Q: What does TPSS give for TiSO₅ in Pnma, No. 62 (at 6 GPa)?
A: The average volume per atom is 13.3 Å³ per atom.
As measured, TiSO5 (Pnma) at ambient pressure has a volume of 12.95 Å³/atom (298 K, diffraction).

Task: estimate the GGA-PBE result for SnF2 in P41212 (-0.8% uniaxial strain along [100]).
Answer: average volume per atom 19.9 Å³ per atom
Experiment gives unstrained SnF2 (P212121) a volume of 18.11 Å³/atom (diffraction).

Q: What does GGA-PBEsol give for NbTi3Si8 in Pmm2?
A: The average volume per atom is 14.1 Å³ per atom.

Task: estimate the PET-OMAD-S (machine-learned potential) result for AgPd6AuSn4 in C2/m.
Answer: average volume per atom 16.9 Å³ per atom

Q: What does GGA-PBEsol give for TiMoCSn in Pmm2, No. 25?
A: The average volume per atom is 17.3 Å³ per atom.

Q: What does RPBE give for rock salt hafnium monocarbide in Fm3̄m, No. 225 (-2.4% biaxial strain in the (001) plane)?
A: The average volume per atom is 12.4 Å³ per atom.

Q: What does MACE-MPA-0 (machine-learned potential) give for AuTlTe₂ in I4̄m2, No. 119 (-0.75% biaxial strain in the (001) plane)?
A: The average volume per atom is 30.5 Å³ per atom.

Q: What does r²SCAN give for spinel tin(IV) nitride?
A: The average volume per atom is 13.2 Å³ per atom.

Task: estimate the PET-OMat-S (machine-learned potential) result for K2NiF4-type La₂NiO₄.
Answer: average volume per atom 13.7 Å³ per atom
In experiments on it, the volume is 13.61 Å³/atom (diffraction).

Q: What does PBE+D3 give for Cd₂Hg₂S₃Te in P3m1, No. 156?
A: The average volume per atom is 28.1 Å³ per atom.

Task: estimate the CHGNet 0.3.0 (machine-learned potential) result for MnZn₃ in P6₃/mmc, No. 194 (+1% uniaxial strain along [1-100]).
Answer: average volume per atom 14.3 Å³ per atom
In experiments on unstrained MnZn3 (Pm-3m), the volume is 14.38 Å³/atom (diffraction).

Q: What does GGA-PBE give for ZrSi₃C₂Ge₂ in P3m1, No. 156 (at 4 GPa)?
A: The average volume per atom is 14.7 Å³ per atom.

Q: What does MACE-MPA-0 (machine-learned potential) give for Co₂Ir₂NiCu₃ in P1, No. 1 (+0.8% biaxial strain in the (001) plane)?
A: The average volume per atom is 12.5 Å³ per atom.

Q: What does GGA-PBE give for Er₁₁Fe₄P₆ in C2/m, No. 12?
A: The average volume per atom is 20.2 Å³ per atom.

Q: What does revPBE give for Cd₂SeTe in P6̄m2, No. 187?
A: The average volume per atom is 27.1 Å³ per atom.

Q: What does rigid-ion Morse (force field) give for aluminium oxide (Al₂O₃) in R3̄, No. 148 (+1% uniaxial strain along [0001])?
A: The average volume per atom is 8.7 Å³ per atom.
Experimentally, unstrained Al2O3 (R-3c) has a volume of 8.50 Å³/atom (diffraction).